- YFeSi (No. 129): SevenNet-l3i5 (machine-learned potential) atomic volume 17.6 Å^3/atom
- TaTiSi (Fmmm), on the lattice of HfTiSi: PBEsol+SOC average DOS within approximately ±0.2 eV of the Fermi level 0.760 states/eV per atom
- AgInTe2 (No. 121), +0.5% biaxial strain in the (110) plane: DFT (PBEsol) (remark: doubtful) average ε_∞ 9.550, static refractive index n(0) averaged over directions 3.090; vs experimental value: unstrained AgInTe2 (I-42d): electronic permittivity 6.48 (300 K, E perpendicular to [111]); unstrained AgInTe2 (chalcopyrite, I-42d): refractive index 3.4
- Cd4ZnSeTe4 (No. 119), -2.25% biaxial strain in the (001) plane: PBEsol+D3(BJ) calculated min. direct gap 0.626 eV
- Cs2PbBrI3 (No. 71), +1.6% biaxial strain in the (001) plane: SevenNet-l3i5+D3(BJ) (machine-learned potential) E(ε) − E(0) 2.713 meV per atom, average in-plane normal stress (+ tensile, − compressive) 0.524 GPa
- kesterite-type Cu2ZnSnSe4, -1% uniaxial strain along [001]: DFT (r2SCAN) a 5.720 Å, c-axis length 11.27 Å, calculated density 5.647 g/cm³, average nearest-neighbor distance 2.438 Å, shortest center-to-vertex distance in the Se coordination polyhedron 2.409 Å, maximum first-shell Se–neighbour separation r_max 2.583 Å; vs experimental value: unstrained Cu2ZnSnSe4 (I-4): a = 5.69 Å (polycrystal, X-ray diffraction); unstrained Cu2ZnSnSe4 (tetragonal, I-4): density 5.68 g/cm³
- NaC2O2 (No. 12): DFT (LDA) (remark: doubtful: it relaxed to a cell whose proportions differ from the given one's by over 8%) calculated min. direct gap 2.520 eV
- TaPt (No. 63), -3% biaxial strain in the (010) plane: PET-OMAD-S (machine-learned potential) atomic volume 15.7 Å^3/atom
- Pb2Ge2PAs3 (No. 5), on the lattice of Cd2Ge2PAs3: DFT (PBEsol) average DOS within approximately ±0.2 eV of the Fermi level 0.180 states/eV per atom
- Hg2ZnSeTe2 (Imm2), -3.6% uniaxial strain along [100]: DFT (r2SCAN) maximum first-shell Se–neighbour separation r_max 2.698 Å, mean transverse strain ε_trans 1.167 %
- Mg2Cd3ZnSe6 (No. 115): DFT (r2SCAN) hole conductivity effective mass (directional harmonic mean) 0.392 m_0
- LaPdO4 (No. 2): DFT (PBEsol) calculated density 6.235 g/cm³, average nearest-neighbor distance 1.841 Å, a 3.924 Å, unit cell dimension b 3.978 Å, c-axis length 6.068 Å, avg. NN distance at the Pd site (4 neighbors) 1.952 Å
- CaPtP (No. 194): hybrid DFT (HSE06) lowest zone-center optical phonon frequency (negative if imaginary) 57.67 cm^-1
- NaCaLaF6 (No. 143): hybrid DFT (HSE06) calculated E_gap 9.65 eV
- KBrCl2 (No. 166): vdW-DF-cx lowest zone-center optical phonon frequency (negative if imaginary) 73.05 cm^-1
- HfNi5 (No. 65): hybrid DFT (HSE06) formation energy -0.19 eV atom⁻¹